DFT results

| Formula | Space group | Case | Functional | Remark | Result | experiment |
|---|---|---|---|---|---|---|
| Hf5MoCo4 | P4/mmm | - | MS-PBEl | doubtful: it includes the strain energy of another functional's geometry | formation energy -0.4 eV per atom | - |
| C4H12Br6O4Ta2 | P-1 | -4.5% biaxial strain in the (001) plane | rVV10 | - | average volume per atom 14 Å³ per atom | unstrained C4H12Br6O4Ta2 (P-1): volume = 14.38 Å³/atom (100 K, diffraction) |